Calculations on NaNCO in R3m with r²SCAN yield a V/N of 13.8 Å³ per atom. In experiments on it, the volume is 13.93 Å³/atom (diffraction). With PET-OMAD-S+D3(BJ) (machine-learned potential), we obtain for Al2CaSe4 in I-4 a V/N of 23.7 Å³ per atom. Calculations on half-Heusler HfNiSn in F-43m with DFT-LDA yield a V/N of 17.8 Å³ per atom. As measured, it has a volume of 18.77 Å³/atom (diffraction). Calculations on LiRhGa2 in Fm-3m with revTPSS yield a V/N of 13.4 Å³ per atom. Measurements on it find a volume of 13.55 Å³/atom (diffraction).